Simulation summary

Formula, Symmetry, experimental value, Functional, Result
TlYTe4, P4/nbm, -, Boltzmann equation in the hybrid HSE06, "relative coherence contribution to the lattice thermal conductivity at 300 K (BTE, HSE06) 16.09 %; κph anisotropy ratio (max/min, 300 K, HSE06-BTE) 3.39; phonon thermal conductivity κph at 300 K in the direction of poorest heat conduction, calculated with HSE06 0.225 W/mK; phonon ⟨Γ/ω⟩ at 300 K (HSE06, BTE) 4.30 %; average κL at 300 K (HSE06, BTE) 0.58 W/mK"
wurtzite InP, P63mc, "InP (zincblende, F-43m): thermal conductivity = 0.7 W/(cm K) (300 K)", Boltzmann equation in the hybrid HSE06, "relative coherence contribution to the lattice thermal conductivity at 300 K (BTE, HSE06) 0.05 %; κph anisotropy ratio (max/min, 300 K, HSE06-BTE) 1.01; lattice thermal conductivity along the least conductive direction at 300 K (BTE, HSE06) 70.41 W/mK; phonon ⟨Γ/ω⟩ at 300 K (HSE06, BTE) 0.24 %; directionally averaged HSE06 κL at 300 K 70.6 W/mK"
Na2ZnPtO4, P2/m, -, Boltzmann equation in the hybrid HSE06, "relative coherence contribution to the lattice thermal conductivity at 300 K (BTE, HSE06) 2.94 %; κph anisotropy ratio (max/min, 300 K, HSE06-BTE) 3.53; lattice thermal conductivity along the least conductive direction at 300 K (BTE, HSE06) 4.29 W/mK; phonon ⟨Γ/ω⟩ at 300 K (HSE06, BTE) 2.11 %; directionally averaged HSE06 κL at 300 K 8.6 W/mK"
IrN2, P21/c, -, Boltzmann equation in the hybrid HSE06, "relative coherence contribution to the lattice thermal conductivity at 300 K (BTE, HSE06) 0.05 %; κ_lat anisotropy (most conductive over least conductive direction) at T = 300 K in HSE06 1.22; phonon thermal conductivity κph at 300 K in the direction of poorest heat conduction, calculated with HSE06 163.54 W/mK; HSE06 average phonon linewidth-to-frequency ratio at 300 K 0.2 %; average κL at 300 K (HSE06, BTE) 180.65 W/mK"
Sc2SiS, Cmcm, -, Boltzmann equation in the hybrid HSE06, "relative coherence contribution to the lattice thermal conductivity at 300 K (BTE, HSE06) 1.04 %; phonon ⟨Γ/ω⟩ at 300 K (HSE06, BTE) 0.60 %"
AgCdAlTe3, Cm, -, Boltzmann equation in the hybrid HSE06, "relative coherence contribution to the lattice thermal conductivity at 300 K (BTE, HSE06) 2.43 %; κph anisotropy ratio (max/min, 300 K, HSE06-BTE) 1.24; lattice thermal conductivity along the least conductive direction at 300 K (BTE, HSE06) 2.10 W/mK; phonon ⟨Γ/ω⟩ at 300 K (HSE06, BTE) 2.66 %; directionally averaged HSE06 κL at 300 K 2.31 W/mK"
monoclinic HfO2, P21/c, thermal conductivity = 1.14 W/(m K) (monoclinic), Boltzmann equation in the hybrid HSE06, "relative coherence contribution to the lattice thermal conductivity at 300 K (BTE, HSE06) 2.90 %; κph anisotropy ratio (max/min, 300 K, HSE06-BTE) 1.28; lattice thermal conductivity along the least conductive direction at 300 K (BTE, HSE06) 10.32 W/mK; phonon ⟨Γ/ω⟩ at 300 K (HSE06, BTE) 1.42 %; directionally averaged HSE06 κL at 300 K 12.13 W/mK"
Y2HfO5, Cmcm, -, Boltzmann equation in the hybrid HSE06, "relative coherence contribution to the lattice thermal conductivity at 300 K (BTE, HSE06) 3.08 %; κph anisotropy ratio (max/min, 300 K, HSE06-BTE) 1.58; lattice thermal conductivity along the least conductive direction at 300 K (BTE, HSE06) 8.10 W/mK; phonon ⟨Γ/ω⟩ at 300 K (HSE06, BTE) 1.64 %; directionally averaged HSE06 κL at 300 K 11.0 W/mK"
Al2GeO5, Cmcm, -, Boltzmann equation in the hybrid HSE06, "relative coherence contribution to the lattice thermal conductivity at 300 K (BTE, HSE06) 9.14 %; κph anisotropy ratio (max/min, 300 K, HSE06-BTE) 1.05; lattice thermal conductivity along the least conductive direction at 300 K (BTE, HSE06) 9.73 W/mK; HSE06 average phonon linewidth-to-frequency ratio at 300 K 3.4 %; directionally averaged HSE06 κL at 300 K 10.01 W/mK"
Ba5Ta4O15, P-3m1, -, Boltzmann equation in the hybrid HSE06, "relative coherence contribution to the lattice thermal conductivity at 300 K (BTE, HSE06) 17.44 %; κph anisotropy ratio (max/min, 300 K, HSE06-BTE) 1.70; lattice thermal conductivity along the least conductive direction at 300 K (BTE, HSE06) 1.81 W/mK; phonon ⟨Γ/ω⟩ at 300 K (HSE06, BTE) 2.30 %; directionally averaged HSE06 κL at 300 K 2.66 W/mK"
MgSiO3, Pbcn, "MgSiO3 (enstatite, Pbca): thermal conductivity = 4.47 W/(m K) (293 K)", Boltzmann equation in the hybrid HSE06, "relative coherence contribution to the lattice thermal conductivity at 300 K (BTE, HSE06) 18.09 %; κph anisotropy ratio (max/min, 300 K, HSE06-BTE) 2.53; lattice thermal conductivity along the least conductive direction at 300 K (BTE, HSE06) 2.97 W/mK; HSE06 average phonon linewidth-to-frequency ratio at 300 K 1.8 %; average κL at 300 K (HSE06, BTE) 4.54 W/mK"
Li2BaGeSe4, I-42m, -, Boltzmann equation in the hybrid HSE06, "relative coherence contribution to the lattice thermal conductivity at 300 K (BTE, HSE06) 5.53 %; κph anisotropy ratio (max/min, 300 K, HSE06-BTE) 1.20; lattice thermal conductivity along the least conductive direction at 300 K (BTE, HSE06) 1.83 W/mK; phonon ⟨Γ/ω⟩ at 300 K (HSE06, BTE) 2.61 %; directionally averaged HSE06 κL at 300 K 2.07 W/mK"
Cd2ZnSe2S, Cmc21, -, Boltzmann equation in the hybrid HSE06, "relative coherence contribution to the lattice thermal conductivity at 300 K (BTE, HSE06) 1.54 %; κph anisotropy ratio (max/min, 300 K, HSE06-BTE) 1.09; lattice thermal conductivity along the least conductive direction at 300 K (BTE, HSE06) 5.89 W/mK; phonon ⟨Γ/ω⟩ at 300 K (HSE06, BTE) 1.87 %; directionally averaged HSE06 κL at 300 K 6.21 W/mK"
Hf3Ni3Sb4, I-43d, "thermal conductivity = 2.7 W/(m K) (polycrystal, 295 K, measured total thermal conductivity)", Boltzmann equation in the hybrid HSE06, "relative coherence contribution to the lattice thermal conductivity at 300 K (BTE, HSE06) 6.30 %; κph anisotropy ratio (max/min, 300 K, HSE06-BTE) 1.00; lattice thermal conductivity along the least conductive direction at 300 K (BTE, HSE06) 3.30 W/mK; HSE06 average phonon linewidth-to-frequency ratio at 300 K 0.9 %; directionally averaged HSE06 κL at 300 K 3.3 W/mK"
GaCrSbO6, P42nm, -, Boltzmann equation in the hybrid HSE06, "relative coherence contribution to the lattice thermal conductivity at 300 K (BTE, HSE06) 3.52 %; HSE06 average phonon linewidth-to-frequency ratio at 300 K 1.4 %"
Al5C3N, P63/mmc, -, Boltzmann equation in the hybrid HSE06, "relative coherence contribution to the lattice thermal conductivity at 300 K (BTE, HSE06) 3.77 %; κph anisotropy ratio (max/min, 300 K, HSE06-BTE) 1.11; lattice thermal conductivity along the least conductive direction at 300 K (BTE, HSE06) 16.31 W/mK; phonon ⟨Γ/ω⟩ at 300 K (HSE06, BTE) 1.96 %; average κL at 300 K (HSE06, BTE) 17.49 W/mK; directionally averaged HSE06 κL at 300 K with 50 nm grains 9.8 W/mK"
BiAl2S4, P4/nnc, -, Boltzmann equation in the hybrid HSE06, "relative coherence contribution to the lattice thermal conductivity at 300 K (BTE, HSE06) 5.68 %; κph anisotropy ratio (max/min, 300 K, HSE06-BTE) 1.97; lattice thermal conductivity along the least conductive direction at 300 K (BTE, HSE06) 3.78 W/mK; phonon ⟨Γ/ω⟩ at 300 K (HSE06, BTE) 1.85 %; average κL at 300 K (HSE06, BTE) 4.99 W/mK; directionally averaged HSE06 κL at 300 K with 20 nm grains 1.78 W/mK"
Cu2GaBS4, I-4, -, Boltzmann equation in the hybrid HSE06, "relative coherence contribution to the lattice thermal conductivity at 300 K (BTE, HSE06) 1.97 %; κph anisotropy ratio (max/min, 300 K, HSE06-BTE) 1.05; phonon thermal conductivity κph at 300 K in the direction of poorest heat conduction, calculated with HSE06 5.83 W/mK; phonon ⟨Γ/ω⟩ at 300 K (HSE06, BTE) 1.99 %; average κL at 300 K (HSE06, BTE) 5.94 W/mK"
scheelite-type CaMoO4, -, "thermal conductivity = 0.04 W/(cm K) (scheelite, single crystal)", Boltzmann equation in the hybrid HSE06, "relative coherence contribution to the lattice thermal conductivity at 300 K (BTE, HSE06) 12.89 %; κph anisotropy ratio (max/min, 300 K, HSE06-BTE) 1.12; lattice thermal conductivity along the least conductive direction at 300 K (BTE, HSE06) 2.68 W/mK; phonon ⟨Γ/ω⟩ at 300 K (HSE06, BTE) 2.78 %; directionally averaged HSE06 κL at 300 K 2.9 W/mK"
GeV2O6, P-1, -, Boltzmann equation in the hybrid HSE06, "relative coherence contribution to the lattice thermal conductivity at 300 K (BTE, HSE06) 3.70 %; phonon ⟨Γ/ω⟩ at 300 K (HSE06, BTE) 2.02 %"
CuMgP2O7, P-1, -, Boltzmann equation in the hybrid HSE06, "relative coherence contribution to the lattice thermal conductivity at 300 K (BTE, HSE06) 11.80 %; phonon ⟨Γ/ω⟩ at 300 K (HSE06, BTE) 2.16 %"
Be2SeS, P-4m2, -, Boltzmann equation in the hybrid HSE06, "relative coherence contribution to the lattice thermal conductivity at 300 K (BTE, HSE06) 0.00 %; κph anisotropy ratio (max/min, 300 K, HSE06-BTE) 1.39; lattice thermal conductivity along the least conductive direction at 300 K (BTE, HSE06) 66.74 W/mK; phonon ⟨Γ/ω⟩ at 300 K (HSE06, BTE) 0.20 %; directionally averaged HSE06 κL at 300 K 84.2 W/mK"
AgAl3As2Se2, P-4m2, -, Boltzmann equation in the hybrid HSE06, "relative coherence contribution to the lattice thermal conductivity at 300 K (BTE, HSE06) 3.47 %; κph anisotropy ratio (max/min, 300 K, HSE06-BTE) 3.03; lattice thermal conductivity along the least conductive direction at 300 K (BTE, HSE06) 1.36 W/mK; phonon ⟨Γ/ω⟩ at 300 K (HSE06, BTE) 2.24 %; average κL at 300 K (HSE06, BTE) 3.21 W/mK; directionally averaged HSE06 κL at 300 K with 20 nm grains 1.62 W/mK"
In2AlP3, I-4m2, -, Boltzmann equation in the hybrid HSE06, "relative coherence contribution to the lattice thermal conductivity at 300 K (BTE, HSE06) 0.26 %; κph anisotropy ratio (max/min, 300 K, HSE06-BTE) 1.43; lattice thermal conductivity along the least conductive direction at 300 K (BTE, HSE06) 28.08 W/mK; phonon ⟨Γ/ω⟩ at 300 K (HSE06, BTE) 0.46 %; average κL at 300 K (HSE06, BTE) 36.21 W/mK; directionally averaged HSE06 κL at 300 K with 20 nm grains 4.41 W/mK"
Mg2Sn3O8, P63mc, -, Boltzmann equation in the hybrid HSE06, "relative coherence contribution to the lattice thermal conductivity at 300 K (BTE, HSE06) 3.46 %; κ_lat anisotropy (most conductive over least conductive direction) at T = 300 K in HSE06 2.07; phonon thermal conductivity κph at 300 K in the direction of poorest heat conduction, calculated with HSE06 6.70 W/mK; HSE06 average phonon linewidth-to-frequency ratio at 300 K 1.3 %; average κL at 300 K (HSE06, BTE) 11.50 W/mK"
ordered Ga0.5Al0.5Sb, R3m, -, Boltzmann equation in the hybrid HSE06, "relative coherence contribution to the lattice thermal conductivity at 300 K (BTE, HSE06) 0.00 %; κph anisotropy ratio (max/min, 300 K, HSE06-BTE) 1.07; lattice thermal conductivity along the least conductive direction at 300 K (BTE, HSE06) 41.41 W/mK; phonon ⟨Γ/ω⟩ at 300 K (HSE06, BTE) 0.40 %; average κL at 300 K (HSE06, BTE) 43.21 W/mK; directionally averaged HSE06 κL at 300 K with 20 nm grains 4.36 W/mK"
Mn(SeO3)2, P21/c, -, Boltzmann equation in the hybrid HSE06, "relative coherence contribution to the lattice thermal conductivity at 300 K (BTE, HSE06) 2.17 %; phonon ⟨Γ/ω⟩ at 300 K (HSE06, BTE) 1.16 %"
SrMg2Sb2, P-3m1, -, Boltzmann equation in the hybrid HSE06, "relative coherence contribution to the lattice thermal conductivity at 300 K (BTE, HSE06) 1.05 %; κph anisotropy ratio (max/min, 300 K, HSE06-BTE) 1.10; lattice thermal conductivity along the least conductive direction at 300 K (BTE, HSE06) 6.46 W/mK; phonon ⟨Γ/ω⟩ at 300 K (HSE06, BTE) 1.01 %; directionally averaged HSE06 κL at 300 K 6.87 W/mK"
ordered Cd0.5Zn0.5Te, I-42d, "Cd0.5Zn0.5Te (alloy, F-43m): thermal conductivity = 2.473 W/(m K) (295 K, photopyroelectric diffusivity and effusivity)", Boltzmann equation in the hybrid HSE06, "relative coherence contribution to the lattice thermal conductivity at 300 K (BTE, HSE06) 2.00 %; κph anisotropy ratio (max/min, 300 K, HSE06-BTE) 1.06; lattice thermal conductivity along the least conductive direction at 300 K (BTE, HSE06) 5.73 W/mK; phonon ⟨Γ/ω⟩ at 300 K (HSE06, BTE) 1.20 %; directionally averaged HSE06 κL at 300 K 5.96 W/mK"
kyawthuite (BiSbO4), -, -, Boltzmann equation in the hybrid HSE06, "relative coherence contribution to the lattice thermal conductivity at 300 K (BTE, HSE06) 3.69 %; κph anisotropy ratio (max/min, 300 K, HSE06-BTE) 1.76; lattice thermal conductivity along the least conductive direction at 300 K (BTE, HSE06) 6.03 W/mK; phonon ⟨Γ/ω⟩ at 300 K (HSE06, BTE) 1.56 %; directionally averaged HSE06 κL at 300 K 7.71 W/mK"
wurtzite CdO, -, -, Boltzmann equation in the hybrid HSE06, "relative coherence contribution to the lattice thermal conductivity at 300 K (BTE, HSE06) 0.00 %; κph anisotropy ratio (max/min, 300 K, HSE06-BTE) 1.30; lattice thermal conductivity along the least conductive direction at 300 K (BTE, HSE06) 18.92 W/mK; phonon ⟨Γ/ω⟩ at 300 K (HSE06, BTE) 1.10 %; directionally averaged HSE06 κL at 300 K 20.8 W/mK"
zinc-blende GeSi, F-43m, -, Boltzmann equation in the hybrid HSE06, "relative coherence contribution to the lattice thermal conductivity at 300 K (BTE, HSE06) 0.23 %; κph anisotropy ratio (max/min, 300 K, HSE06-BTE) 1.00; lattice thermal conductivity along the least conductive direction at 300 K (BTE, HSE06) 136.17 W/mK; HSE06 average phonon linewidth-to-frequency ratio at 300 K 0.1 %; average κL at 300 K (HSE06, BTE) 136.17 W/mK"